formula, space group, functional, result, measured
BaCu4O4, No. 125, r²SCAN+U, plasma frequency 1.01 eV; rms Fermi velocity 1.35 ×10⁵ m/s; resistivity times mean free path 72.4 ×10⁻¹⁶ Ω m²; lowest plasma frequency 0.67 eV; highest plasma frequency 1.14 eV; resistivity times mean free path along best axis 58.9 ×10⁻¹⁶ Ω m², -
CsRb2SiF7, No. 127, r2SCAN meta-GGA, hole mass (along c) 0.69 m_e, -
Co2ZnGa5, No. 84, r2SCAN meta-GGA, "electrons per atom (filled shells, Co 3d) 8.0; band centre from the Fermi level (filled shells, Co 3d) -2.34 eV; electrons per atom (filled shells, Zn 3d) 9.9; band centre from the Fermi level (filled shells, Zn 3d) -7.88 eV; electrons per atom (filled shells, Ga 4s) 1.2; band centre from the Fermi level (filled shells, Ga 4s) -6.73 eV", -
Cd(NH3)2S, C2/c, r²SCAN + spin-orbit coupling, valence spin splitting 0.00 meV; valence spin splitting coefficient α 0.00 eV Å; conduction spin splitting 0.00 meV; conduction spin splitting coefficient α 0.00 eV Å, -
pyrite-type platinum(IV) oxide, -, r2SCAN meta-GGA, mean Bader basin volume (Pt) 11.8 Å³; mean Bader basin volume (O) 9.0 Å³, -
NaNpBr4, No. 74, r²SCAN+rVV10, electron density of states mass 12 m_e; effective density of conduction states at 300 K 1.1e+21 per cm³; distance to the next conduction band of its spin 0.00 eV; hole mass 3.2 m_e; hole density of states mass 6.0 m_e; effective density of valence states at 300 K 3.7e+20 per cm³, -
V3Mn2Ga2, No. 166, r2SCAN meta-GGA, resistivity times mean free path along worst axis 58.8 ×10⁻¹⁶ Ω m², -
ErV6Sn6, P6/mmm, r2SCAN meta-GGA, volume 18.3 Å³ per atom, -
RbLiHfS3, No. 63, r2SCAN meta-GGA, energy above hull 6 meV/atom; cohesive energy 4.66 eV/atom; density 4.45 g/cm³; formation energy with spin-orbit coupling -1.728 eV/atom, -
Ba3RhC4, No. 12, r2SCAN meta-GGA, bulk modulus 46 GPa, -
Sr2MnSbSe5, No. 36, r²SCAN+rVV10, states at the Fermi level per eV per atom of its element (Sr 4d) 0.055; states at the Fermi level per eV per atom of its element (Mn 3d) 0.40; states at the Fermi level per eV per atom of its element (Sb 5s) 0.23; states at the Fermi level per eV per atom of its element (Sb 5p) 0.065; states at the Fermi level per eV per atom of its element (Se 4p) 0.46, -
La4CoN, C2/m, r²SCAN+rVV10, magnetisation 0.029 T; spin polarisation at Fermi level 15 %, -
Sr4In5Sn6, Cmc21, r2SCAN meta-GGA, mean Bader basin volume (Sr) 21.6 Å³; mean Bader basin volume (In) 29.6 Å³; mean Bader basin volume (Sn) 39.7 Å³, -
TlBiOSe, P4/nmm, r²SCAN+rVV10, distance to the next valence band 0.00 eV, -
ZrPd2Cu, No. 59, r2SCAN meta-GGA, plasma frequency 4.80 eV; rms Fermi velocity 6.09 ×10⁵ m/s; resistivity times mean free path 13.5 ×10⁻¹⁶ Ω m²; lowest plasma frequency 3.63 eV; highest plasma frequency 5.32 eV; resistivity times mean free path along best axis 11.1 ×10⁻¹⁶ Ω m², -
Y2NiCoO6, No. 148, r²SCAN+U, magnetisation 0.33 T, -
RaSn3S4, No. 6, r²SCAN+rVV10 shifted to the HSE06 gap, refractive index at long wavelengths 3.04; electronic permittivity 9.26; refractive index at 589 nm 3.68; birefringence at long wavelengths 0.237; birefringence at 589 nm 0.769; onset of direct absorption at 1 per μm 1.33 eV, -
Sr2Pd6GaGe, No. 12, r2SCAN meta-GGA, reflectance (450 nm) 54 %; reflectance (550 nm) 50 %; reflectance (633 nm) 49 %; reflectance (650 nm) 49 %, -
SiSe2, P-4m2, HSE06 hybrid DFT, theoretical band gap 1.81 eV, SiSe2 (phase not stated): band gap 2.4 eV
LuNi4Au, No. 216, r2SCAN meta-GGA, mean Bader basin volume (Lu) 12.6 Å³; mean Bader basin volume (Ni) 12.1 Å³; mean Bader basin volume (Au) 19.5 Å³, -
KAgOsBr6, P312, r²SCAN+rVV10, hole mass (in the ab plane) 2.9 m_e, -
Co2NiIr2, P-1, r2SCAN meta-GGA, site moments (Ni) 0.78 μB, -
Ta4C2PS, No. 187, r2SCAN meta-GGA, reflectance (450 nm) 45 %; reflectance (550 nm) 51 %; reflectance (633 nm) 59 %; reflectance (650 nm) 61 %, -
BaMn2P2, No. 139, r2SCAN meta-GGA, volume 21.3 Å³ per atom, volume 21.29 Å³/atom (diffraction)